{"formula": "alpha-GeTe", "sg": "R3m", "case": "neutral vacancy on the germanium sublattice (V_Ge), under -1.5% of biaxial strain in the (0001) plane, 32-atom cell, Ge-rich", "xc": "PBE", "remark": "doubtful: it includes the strain energy of another functional's geometry", "defect formation enthalpy ΔHf [eV]": 0.24}
{"formula": "orthorhombic In2AlAs2Sb", "sg": "Imm2", "xc": "PBE", "remark": "doubtful: the gap is so narrow that the bands may be crossed or inverted", "calculated min. direct gap [eV]": 0.049}
{"formula": "zinc-blende SnC", "case": "(1 1 0) facet, 7.1 Å film, hydrogen-capped", "xc": "LDA", "calculated min. direct gap [eV]": 2.178}
{"formula": "ilmenite-type NaNbO3", "sg": "R-3", "case": "neutral Nb-on-Na antisite, 40-atom cell", "xc": "PBEsol", "remark": "doubtful", "largest on-site spin moment [Bohr magnetons]": 0.677}
{"formula": "triclinic In6AlGaP8", "sg": "P1", "xc": "PET-MAD-S 1.6 (machine-learned potential)", "formation energy [eV/atom]": -0.41}
{"formula": "monoclinic HfO2", "case": "(0 0 1) facet, 13.2 Å film", "xc": "r2SCAN", "EA [eV]": 3.09, "lab value": "HfO2 (phase not stated): electron affinity = 2.5 eV"}
{"formula": "hexagonal KHgAs", "sg": "P6_3/mmc", "xc": "PET-MAD-S 1.6 (machine-learned potential)", "mean atomic volume [Å^3/atom]": 29.7, "lab value": "volume = 29.24 Å³/atom (diffraction)"}
{"formula": "trigonal Sr2H3I", "sg": "P-3m1", "case": "tellurium substitutional on iodine (Te_I), 1 in 4", "xc": "PBEsol", "remark": "doubtful", "net spin magnetization integrated over the cell [Bohr magnetons]": 0.205, "largest on-site spin moment [Bohr magnetons]": 0.018}
{"formula": "Na2BiNbO6", "sg": "R3", "case": "neutral O vacancy (site 1 of 2), 30-atom cell", "xc": "HSE06@PBE", "calculated electronic gap between occupied and empty levels [eV]": 2.100}
{"formula": "orthorhombic ordered Hf0.5Zr0.5O2", "sg": "Cmmm", "case": "(1 0 0) facet, 3.4 Å film", "xc": "CHGNet 0.3.0 (machine-learned potential)", "surface energy per unit area [J m-2]": 1.64}
{"formula": "B20 CoGe", "sg": "P2_13", "case": "(0 0 1) facet, 4.6 Å film", "xc": "PBE", "nearest-neighbor distance averaged over all atoms [Å]": 2.351, "film thickness (nucleus to nucleus) [Å]": 3.055, "minimum atomic pair distance r_min [Å]": 2.320}
{"formula": "cubic MoC", "sg": "F-43m", "case": "(1 1 0) facet, 8.2 Å film", "xc": "PBEsol", "electronic density of states near the Fermi level (within about 0.2 eV) [states/eV per atom]": 0.614}
{"formula": "orthorhombic VW2NbS8", "sg": "Pmm2", "case": "phosphorus substitutional on sulfur (P_S) (site 3 of 4), 1 in 16", "xc": "vdW-DF", "remark": "doubtful: it includes the strain energy of another functional's geometry", "substitution energy E_sub [eV]": 1.90}
{"formula": "tetragonal Co3Cu", "sg": "I4/mmm", "case": "(1 0 0) facet, 3.5 Å film", "xc": "PBEsol", "electronic density of states near the Fermi level (within about 0.2 eV) [states/eV per atom]": 1.154, "spin polarization around the Fermi energy [%]": -66.70, "largest on-site spin moment [Bohr magnetons]": 1.754}
{"formula": "MoRu", "sg": "P-6m2", "xc": "PET-OMat-S (machine-learned potential)", "formation energy [eV/atom]": 0.07}
{"formula": "Ag", "case": "(1 1 1) facet, 11.7 Å film", "xc": "PBE+D3(BJ)", "electronic density of states near the Fermi level (within about 0.2 eV) [states/eV per atom]": 0.280}